Calculated properties

Within MS1, Pd2NiIn (P4/mmm, no. 123) is found to have a V/N of 15 Å^3/atom.

As measured, In2O3 (R-3c) at ambient pressure has a volume of 12.61 Å³/atom (diffraction). In2O3 (indium oxide) (C2/m, no. 12) (under 2 GPa pressure) was studied in PET-OMAD-S (machine-learned potential), where its V/N equals 12 Å^3/atom.

C6H8I4Hg2N2 (P-1, no. 2) (under 8 GPa pressure) was studied in r2SCAN+D4, where its V/N equals 13 Å^3/atom.

Within HSEsol, Mo4AlGeC2 (P-6m2, no. 187) (-2.4% equibiaxial strain in (10-10)) is found to have a V/N of 13 Å^3/atom.

In the lab, unstrained AuAl2 (Fm-3m) shows a volume of 18.00 Å³/atom (diffraction). Within EAM (force field), fluorite-type purple plague (-2% equibiaxial strain in (111)) is found to have a V/N of 20 Å^3/atom.

Within DFT-r2SCAN, ScPd5As (P4/mmm, no. 123) is found to have a V/N of 16 Å^3/atom.

Within HSE06+D3, 3R-molybdenum diselenide (R3m, no. 160) (-2% uniaxial strain parallel to [0001]) is found to have a V/N of 20 Å^3/atom.

In5BP5Sb (Pmm2) was studied in DFT-PBEsol, where its V/N equals 24 Å^3/atom.

In experiments on unstrained CaTiO3 (I4/mcm), the volume is 11.76 Å³/atom (298 K, diffraction). Within DFT-r2SCAN, tetragonal calcium titanate (-3% equibiaxial strain in (001)) is found to have a V/N of 11 Å^3/atom.

Fe13Ge3 (Pm-3m) was studied in CHGNet 0.3.0 (machine-learned potential), where its V/N equals 12 Å^3/atom.

Hg7Se5Te2 (R3m, no. 160) was studied in DFT-r2SCAN, where its V/N equals 31 Å^3/atom.

Within DFT-PBEsol, NiGe2 (nickel digermanide) (Cmce, no. 64) (-1% equibiaxial strain in (010)) is found to have a V/N of 15 Å^3/atom.